DFT results

1. AlFeCo2 (space group Fm-3m): DFT-r2SCAN local magnetic moment on Co 1.30 Bohr magnetons, local magnetic moment on Fe 2.93 Bohr magnetons, local magnetic moment on Al -0.09 Bohr magnetons; vs measured: CoFe0.5Al0.5 (Pm-3m): ordered moment 1.28 μB (film, 10 nm, for Co, 300 K, XMCD sum rules), ordered moment 2.68 μB (film, 10 nm, for Fe, 300 K, XMCD sum rules)
2. U2RhIn8 (space group P4/mmm), (100) surface, ending in 5 In over U2RhIn3: DFT-r2SCAN work function Φ 4.27 eV
3. Bi4Sb3Te (001) surface (space group Pm), top layer Bi, then 2 Sb: r²SCAN+rVV10 work function Φ 4.20 eV
4. Al9Ni3La (10-11) surface (space group R32), top layer Al, then Ni, Al and Al: DFT-r2SCAN work function Φ 4.29 eV
5. zinc blende indium monophosphide, indium vacancy: DFT-HSE06 (remark: v_In can rearrange into a lower defect; another spin is within 0.1 eV) total spin moment for q = -1 2 Bohr magnetons
6. BaCa(CO3)2 (space group P21/m), (100) surface, ending in 3 O over Ca, from the bulk band edges: DFT-r2SCAN valence band maximum below the vacuum level 5.96 eV
7. PbSe (space group Cmcm), Se vacancy, in the growth that favours it most: r²SCAN+rVV10 with HSE06 band edges (remark: further charges may be stable) energy of formation for net charge +2 with the electron chemical potential at the VBM -0.67 eV, energy of formation for net charge +1 with the electron chemical potential at the VBM 0.19 eV, energy of formation for net charge 0 with the electron chemical potential at the VBM 1.03 eV
8. SBN50 (001) surface (space group P4/mmm), top layer half a layer of SrO2, then Nb2O4: DFT-r2SCAN surface formation energy 0.84 J/m²
9. V2TiBaO8 (0001) surface (space group P-3m1), top layer half a layer of Ba, then O, from the bulk band edges: DFT-HSE06 valence band maximum below the vacuum level 6.34 eV
10. Zn2Si2SbAs3 (space group C2): r²SCAN with HSE06 band edges p-type doping limit above the VBM -0.36 eV, depth of the n-type pinning level below E_C 0.44 eV
11. BaCu6Ge2S8 (space group Pbcm), Cu vacancy, site 8e at 0.44 0.59 0.55, in the growth that favours it most: r²SCAN with HSE06 band edges defect formation energy with E_F halfway between the VBM and CBM 0.14 eV
12. Al2GaN3 (space group Cm), nitrogen vacancy, 2a site at (0.85, 0, 0.82): r²SCAN with HSE06 band edges (remark: further charges may be stable) zero-phonon line for hole capture in charge state 0 3.56 eV, d_FC (hole capture, initial charge state 0) 0.80 eV, average phonon energy ⟨ħω⟩ for hole trapping at a defect of charge 0 58 meV, lower-bound estimate of the Huang–Rhys parameter S for hole trapping in charge state 0 13.7, classical NMP hole-capture barrier (initial charge state 0) 2.39 eV, luminescence peak if a centre of charge 0 captures a hole radiatively 2.76 eV
13. ordered In0.75Al0.25N (space group Cm): DFT-r2SCAN calculated band gap 0.73 eV
14. BN, Na migration by the interstitial mechanism, zinc-blende, charge +1: RPA+ on HSE06's orbitals (remark: this method missed its lab check) activation energy for 3D migration 2.05 eV
15. ScAl3C3 (space group P63/mmc), interstitial Al, in the growth that favours it most: r²SCAN with HSE06 band edges (remark: further charges may be stable) defect formation energy with E_F halfway between the VBM and CBM 2.22 eV
16. Zn4(P2S6)3 (space group C2/m), interstitial H: r²SCAN+rVV10 with HSE06 band edges (+1/-1) defect level above the top of the valence band 1.60 eV, (+1/-1) defect level below the bottom of the conduction band 1.17 eV
17. WO2Cl2 (space group Pmc21), Cl vacancy: r²SCAN+rVV10 with HSE06 band edges (remark: further charges may be stable) zero-phonon line for hole capture in charge state 0 2.27 eV, d_FC (hole capture, initial charge state 0) 0.60 eV, average phonon energy ⟨ħω⟩ for hole trapping at a defect of charge 0 71 meV, lower-bound estimate of the Huang–Rhys parameter S for hole trapping in charge state 0 8.4, classical NMP hole-capture barrier (initial charge state 0) 1.16 eV, luminescence peak if a centre of charge 0 captures a hole radiatively 1.67 eV
18. witherite (BaCO3) (space group Pnma), (101) surface, ending in 2 O over BaC, from the bulk band edges: DFT-r2SCAN electron affinity 0.35 eV
19. YSi3N5 (space group P212121), interstitial silicon, at the defect's most favorable μ limit: r²SCAN with HSE06 band edges energy of formation for net charge -2 with the electron chemical potential at the VBM 12.92 eV
20. Ga4Au2YCa (space group Amm2): DFT-r2SCAN density of states at the Fermi energy including spin-orbit interaction 0.22 per eV per atom
21. ZrxNb1−xO2 (x = 0.875) (space group P21/c), chemically disordered alloy: DFT-r2SCAN formation energy per atom -3.61 eV per atom
22. BeMgO2 (110) surface (space group Pna21), top layer O, then Be, O and Mg, from the bulk band edges: DFT-HSE06 electron affinity 0.84 eV
23. SrSbS2F (space group P-1), lithium dopant on a strontium site, most favourable growth environment for this defect, position 2i, (x, y, z) = (0.23, 0.48, 0.11): r²SCAN+rVV10 with HSE06 band edges (remark: further charges may be stable) energy of formation for net charge 0 with the electron chemical potential at the VBM 1.87 eV, energy of formation for net charge -1 with the electron chemical potential at the VBM 2.57 eV
24. half-Heusler NiScSb (100) surface (space group F-43m), top layer Ni, then ScSb and, on the other side, top layer ScSb, then Ni: DFT-r2SCAN averaged surface energy E_surf 1.57 J/m², mean direction-averaged surface stress (tensile positive) 0.5 N/m